Calculated properties

When rhombohedral ScSb$_{3}$Se$_{2}$Te$_{4}$ in R3m is calculated with PBE+D3(BJ), the crystal density is 6.148 g/cm3, the mean NN distance is 2.895 angstrom, the cell length a is 4.136 angstrom, the cell parameter along the c axis is 59.00 angstrom and the ⟨d$_{NN}$⟩ (Sc site, 6-fold coordination) is 2.848 angstrom.
When eta-AuSn$_{4}$ in Ccce is calculated with PBEsol, the crystal density is 8.961 g/cm3, the mean NN distance is 2.861 angstrom, the cell length a is 6.489 angstrom, the cell length b is 11.77 angstrom, the cell parameter along the c axis is 6.521 angstrom and the ⟨d$_{NN}$⟩ (Au site, 8-fold coordination) is 2.874 angstrom. Measurements on it find a = 6.516 Å (298 K, Bond X-ray diffractometry, on the paper's own axes). Measurements on AuSn4 (Aea2) find a density of 8.931 g/cm³ (297.8 K, specific gravity of alloy at this composition).
We ran r2SCAN on trigonal Cd$_{3}$P$_{2}$ in P-3m1 and found that its crystal density is 6.162 g/cm3, its mean NN distance is 2.682 angstrom, its cell length a is 4.233 angstrom, its cell parameter along the c axis is 6.932 angstrom and its mean distance between the Cd site and its first-shell neighbors is 2.775 angstrom. Measurements on Cd3P2 (tetragonal Zn3P2 type, P42/nmc) find a density of 5.6 g/cm³ (X-ray).
When orthorhombic InAg$_{3}$O$_{2}$ in Cmme is calculated with r2SCAN, the crystal density is 7.035 g/cm3, the mean NN distance is 2.109 angstrom, the cell length a is 6.183 angstrom, the cell length b is 8.019 angstrom, the cell parameter along the c axis is 8.957 angstrom and the ⟨d$_{NN}$⟩ (Ag site, 2-fold coordination) is 2.083 angstrom.
We ran PBEsol on tetragonal ordered In$_{0.5}$Ga$_{0.25}$Al$_{0.25}$As in I-4 and found that its crystal density is 5.141 g/cm3, its mean NN distance is 2.502 angstrom, its cell length a is 5.880 angstrom, its cell parameter along the c axis is 11.70 angstrom and its ⟨d$_{NN}$⟩ (As site, 4-fold coordination) is 2.544 angstrom.
We ran PBE on orthorhombic TiSiO$_{4}$ in Cmmm and found that its crystal density is 4.138 g/cm3, its mean NN distance is 1.840 angstrom, its cell length a is 6.295 angstrom, its cell length b is 6.360 angstrom, its cell parameter along the c axis is 2.805 angstrom and its ⟨d$_{NN}$⟩ (Si site, 6-fold coordination) is 1.823 angstrom.
When Pb3STe2 in I4/mmm is calculated with r2SCAN, the crystal density is 7.793 g/cm3, the mean NN distance is 3.077 angstrom, the cell length a is 4.513 angstrom, the cell parameter along the c axis is 19.02 angstrom and the ⟨d$_{NN}$⟩ (Pb site, 6-fold coordination) is 3.188 angstrom.
We ran PBEsol on tetragonal ordered Sc$_{0.5}$Ga$_{0.5}$N in I4$_{1}$/amd and found that its crystal density is 5.693 g/cm3, its mean NN distance is 2.067 angstrom, its cell length a is 4.453 angstrom, its cell parameter along the c axis is 8.398 angstrom and its closest interatomic contact involving gallium is 2.034 angstrom.